First-principles data

We ran r2SCAN+U on MnF4 (space group I41/a) and found that its mean atomic volume is 12 A^3/atom.
When K₅Tl₃Gd₂O₁₀ (space group R3̄m) is calculated with r²SCAN, the mean atomic volume is 16 A^3/atom.
Measurements on Cs2CuF6 (Fm-3m) find a volume of 19.41 Å³/atom (diffraction). We ran r²SCAN on Cs₂CuF₆ (space group I4/mmm) and found that its mean atomic volume is 20 A^3/atom.
When K₂FeIO₆ (space group P3̄1c) is calculated with r2SCAN+U, the mean atomic volume is 15 A^3/atom.
We ran HSE on Cs2ZnSiS4 (space group C2) and found that its mean atomic volume is 32 A^3/atom.
We ran r²SCAN on HfVSi (space group I4/mmm) and found that its mean atomic volume is 16 A^3/atom.
When LuMg₃ (space group R3̄m) is calculated with r²SCAN, the mean atomic volume is 24 A^3/atom.
When LuNi₄P₂ (space group P4₂/mnm) is calculated with GGA-PBE, the mean atomic volume is 13 A^3/atom.
We ran r²SCAN on NaAu₂Zn₃ (space group P6/mmm) and found that its mean atomic volume is 18 A^3/atom.
We ran r2SCAN+rVV10 on Hf₃Nb₆Se (space group Cmcm) and found that its mean atomic volume is 19 A^3/atom.
When half-Heusler LiMgBi (space group F4̄3m) is calculated with GGA-PBE, the mean atomic volume is 26 A^3/atom.
Measurements on NaAgO (I-4m2) find a volume of 17.37 Å³/atom (diffraction). We ran r²SCAN on NaAgO (space group Cmme) and found that its mean atomic volume is 15 A^3/atom.